First-principles data

| formula | space group | system | theory | remark | result | lab value |
|---|---|---|---|---|---|---|
| intermetallic Cr7Pb | I4/mmm | - | r2SCAN meta-GGA | doubtful: it relaxed to a cell whose proportions differ from the given one's by over 8% | elastic constant C13 56.50 GPa; elastic constant C33 134.2 GPa; elastic constant C44 64.12 GPa; largest spin moment on one atom 4.112 μB; Poisson's ratio (Hill average) 0.214; longitudinal speed of sound in a polycrystal 4.824 km/s | - |
| CdPbTe2 (cadmium lead telluride) | P4/mmm | - | DFT (PBEsol) | - | elastic constant C13 16.16 GPa; elastic constant C33 114.4 GPa; elastic constant C44 13.66 GPa; Poisson's ratio (Hill average) 0.297; longitudinal speed of sound in a polycrystal 3.168 km/s; transverse speed of sound in a polycrystal 1.704 km/s | - |
| Fe3Al2Ge (iron aluminum germanide) | P-3m1 | - | DFT-LDA | - | elastic constant C13 113.6 GPa; elastic constant C33 418.4 GPa; elastic constant C44 110.7 GPa; largest spin moment on one atom 0.302 μB; Poisson's ratio (Hill average) 0.259; longitudinal speed of sound in a polycrystal 7.215 km/s | - |
| intermetallic Rh3Ni5 | I-4m2 | - | DFT (PBEsol) | - | elastic constant C13 192.5 GPa; elastic constant C33 349.9 GPa; elastic constant C44 147.0 GPa; largest spin moment on one atom 0.638 μB; Poisson's ratio (Hill average) 0.303; longitudinal speed of sound in a polycrystal 6.025 km/s | - |
| BiSbSe2Te | P3m1 | - | r2SCAN+D3(BJ) | - | elastic constant C13 17.04 GPa; elastic constant C33 40.04 GPa; elastic constant C44 9.45 GPa; Poisson's ratio (Hill average) 0.288 | - |
| Zr3Pt4Sb4 (zirconium platinum antimonide) | I-42m | - | DFT (PBEsol) | - | elastic constant C13 97.14 GPa; elastic constant C33 180.5 GPa; elastic constant C44 56.79 GPa; Poisson's ratio (Hill average) 0.320; longitudinal speed of sound in a polycrystal 4.369 km/s; transverse speed of sound in a polycrystal 2.250 km/s | - |
| Cs2SCl4Br2 | I4/mmm | - | DFT-LDA | - | elastic constant C13 22.74 GPa; elastic constant C33 36.43 GPa; elastic constant C44 18.13 GPa; Poisson's ratio (Hill average) 0.292; longitudinal speed of sound in a polycrystal 3.298 km/s; transverse speed of sound in a polycrystal 1.788 km/s | - |
| MgCdTe2 (magnesium cadmium telluride) | P-4m2 | - | r2SCAN meta-GGA | - | elastic constant C13 33.57 GPa; elastic constant C33 49.39 GPa; elastic constant C44 19.58 GPa; Poisson's ratio (Hill average) 0.341; longitudinal speed of sound in a polycrystal 3.497 km/s; transverse speed of sound in a polycrystal 1.716 km/s | - |
| CaAgAs (calcium silver arsenide) | P-6m2 | - | DFT (PBEsol) | - | elastic constant C13 20.79 GPa; elastic constant C33 79.59 GPa; elastic constant C44 17.83 GPa; Poisson's ratio (Hill average) 0.312; longitudinal speed of sound in a polycrystal 4.156 km/s; transverse speed of sound in a polycrystal 2.174 km/s | - |
| intermetallic SrAl2 | P6/mmm | - | DFT (PBEsol) | - | elastic constant C13 31.84 GPa; elastic constant C33 23.80 GPa; elastic constant C44 40.04 GPa; Poisson's ratio (Hill average) 0.194; longitudinal speed of sound in a polycrystal 4.817 km/s; transverse speed of sound in a polycrystal 2.967 km/s | - |
| intermetallic NbTa2Fe3 | P4/mmm | - | DFT (PBEsol) | - | elastic constant C13 182.8 GPa; elastic constant C33 331.6 GPa; elastic constant C44 63.51 GPa; largest spin moment on one atom 1.146 μB; Poisson's ratio (Hill average) 0.366; longitudinal speed of sound in a polycrystal 5.117 km/s | - |
| SbInF6 | R-3 | - | DFT (PBEsol) | doubtful: it relaxed to a cell whose proportions differ from the given one's by over 8% | elastic constant C13 9.44 GPa; elastic constant C33 36.27 GPa; elastic constant C44 21.99 GPa; Poisson's ratio (Hill average) -0.002; longitudinal speed of sound in a polycrystal 2.508 km/s; transverse speed of sound in a polycrystal 1.775 km/s | - |
| PtSi | P63/mmc | on the lattice of PtGe | DFT (PBEsol) | - | elastic constant C13 70.06 GPa; elastic constant C33 350.1 GPa; elastic constant C44 46.72 GPa; Poisson's ratio (Hill average) 0.329; longitudinal speed of sound in a polycrystal 4.305 km/s; transverse speed of sound in a polycrystal 2.174 km/s | - |
| Li2SiTeO6 | R3 | - | DFT (PBEsol) | - | elastic constant C13 13.48 GPa; elastic constant C33 106.5 GPa; elastic constant C44 12.31 GPa; Poisson's ratio (Hill average) 0.302 | - |
| Mg2GaN (magnesium gallium nitride) | R-3m | - | DFT (PBEsol) | - | elastic constant C13 20.93 GPa; elastic constant C33 103.4 GPa; elastic constant C44 14.72 GPa; Poisson's ratio (Hill average) 0.280; longitudinal speed of sound in a polycrystal 5.588 km/s; transverse speed of sound in a polycrystal 3.090 km/s | - |
| SnCdS2 (tin cadmium sulfide) | P-3m1 | lattice fixed to that of SnHgS2 | DFT (PBEsol) | - | elastic constant C13 6.43 GPa; elastic constant C33 12.30 GPa; elastic constant C44 0.71 GPa; Poisson's ratio (Hill average) 0.335 | - |
| ScMnGe (scandium manganese germanide) | P-62m | - | r2SCAN meta-GGA | - | elastic constant C13 61.07 GPa; elastic constant C33 144.4 GPa; elastic constant C44 86.74 GPa; largest spin moment on one atom 3.787 μB; Poisson's ratio (Hill average) 0.206; longitudinal speed of sound in a polycrystal 5.636 km/s | - |
| AgLi2LaBi2 | P-3m1 | - | r2SCAN meta-GGA | - | elastic constant C13 26.81 GPa; elastic constant C33 80.76 GPa; elastic constant C44 15.47 GPa; Poisson's ratio (Hill average) 0.356; longitudinal speed of sound in a polycrystal 2.907 km/s; transverse speed of sound in a polycrystal 1.373 km/s | - |
| Co5PbGe (cobalt lead germanide) | P4/mmm | - | DFT (PBEsol) | - | elastic constant C13 169.0 GPa; elastic constant C33 191.5 GPa; elastic constant C44 44.44 GPa; largest spin moment on one atom 1.405 μB; Poisson's ratio (Hill average) 0.409; longitudinal speed of sound in a polycrystal 4.622 km/s | - |
| MnCoGe | I4mm | - | HISS | doubtful: it relaxed to a cell whose proportions differ from the given one's by over 8% | elastic constant C13 81.27 GPa; elastic constant C33 127.9 GPa; elastic constant C44 73.52 GPa; largest spin moment on one atom 4.238 μB; Poisson's ratio (Hill average) 0.287; longitudinal speed of sound in a polycrystal 4.885 km/s | MnCoGe (hexagonal Ni2In-type, P63/mmc): ordered moment = 2.4 μB (for Mn, NMR) |
| intermetallic RuNiAl2 | P4/mmm | - | DFT (PBEsol) | - | elastic constant C13 125.8 GPa; elastic constant C33 336.0 GPa; elastic constant C44 116.1 GPa; Poisson's ratio (Hill average) 0.262; longitudinal speed of sound in a polycrystal 6.896 km/s; transverse speed of sound in a polycrystal 3.919 km/s | - |
| HfGaS2 | R-3m | - | DFT (PBEsol) | - | elastic constant C13 6.34 GPa; elastic constant C33 101.0 GPa; elastic constant C44 2.32 GPa; Poisson's ratio (Hill average) 0.333 | - |
| NiCo2Al3 | I4/mmm | - | DFT (PBEsol) | - | elastic constant C13 171.6 GPa; elastic constant C33 208.3 GPa; elastic constant C44 143.8 GPa; largest spin moment on one atom 0.277 μB; Poisson's ratio (Hill average) 0.319; longitudinal speed of sound in a polycrystal 6.755 km/s | - |
| intermetallic Ru2Co2Ag | I4mm | lattice fixed to that of Ru2Co2Cu | DFT (PBEsol) | - | elastic constant C13 293.8 GPa; elastic constant C33 469.5 GPa; elastic constant C44 197.1 GPa; largest spin moment on one atom 0.538 μB; Poisson's ratio (Hill average) 0.313; longitudinal speed of sound in a polycrystal 6.748 km/s | - |
| kotulskite (PdTe) | - | - | optB88-vdW | - | elastic constant C13 70.50 GPa; elastic constant C33 128.9 GPa; elastic constant C44 20.75 GPa; Poisson's ratio (Hill average) 0.397; longitudinal speed of sound in a polycrystal 3.751 km/s; transverse speed of sound in a polycrystal 1.551 km/s | - |
| CsIF | I4/mmm | - | r2SCAN meta-GGA | - | elastic constant C13 13.81 GPa; elastic constant C33 59.46 GPa; elastic constant C44 3.69 GPa; Poisson's ratio (Hill average) 0.338; longitudinal speed of sound in a polycrystal 2.514 km/s; transverse speed of sound in a polycrystal 1.245 km/s | - |
| LaCo2Zn2 | I4/mmm | on the lattice of LaPt2Zn2 | HSE06 hybrid DFT | - | elastic constant C13 38.99 GPa; elastic constant C33 71.26 GPa; elastic constant C44 30.01 GPa; largest spin moment on one atom 2.060 μB; Poisson's ratio (Hill average) 0.321; longitudinal speed of sound in a polycrystal 3.523 km/s | - |
| Na2AlH5 (sodium aluminum hydride) | P4/mmm | - | DFT (PBEsol) | - | elastic constant C13 9.26 GPa; elastic constant C33 89.20 GPa; elastic constant C44 2.00 GPa; Poisson's ratio (Hill average) 0.345 | - |
| Mg2AgAlTe4 (magnesium silver aluminum telluride) | I-42m | - | DFT (PBEsol) | - | elastic constant C13 36.32 GPa; elastic constant C33 53.19 GPa; elastic constant C44 18.00 GPa; Poisson's ratio (Hill average) 0.353; longitudinal speed of sound in a polycrystal 3.642 km/s; transverse speed of sound in a polycrystal 1.734 km/s | - |
| intermetallic TaAu | P4/mmm | - | r2SCAN meta-GGA | - | elastic constant C13 169.9 GPa; elastic constant C33 305.8 GPa; elastic constant C44 121.4 GPa; Poisson's ratio (Hill average) 0.332; longitudinal speed of sound in a polycrystal 4.189 km/s; transverse speed of sound in a polycrystal 2.101 km/s | - |
| intermetallic Pu2Pt2Pb | P4/mbm | - | DFT (PBEsol) | - | elastic constant C13 94.81 GPa; elastic constant C33 139.6 GPa; elastic constant C44 45.44 GPa; largest spin moment on one atom 4.724 μB; Poisson's ratio (Hill average) 0.351; longitudinal speed of sound in a polycrystal 3.133 km/s | - |
| Ag3TaS3Te | R3m | - | DFT (PBEsol) | - | elastic constant C13 20.45 GPa; elastic constant C33 33.00 GPa; elastic constant C44 18.14 GPa; Poisson's ratio (Hill average) 0.286; longitudinal speed of sound in a polycrystal 2.869 km/s; transverse speed of sound in a polycrystal 1.570 km/s | - |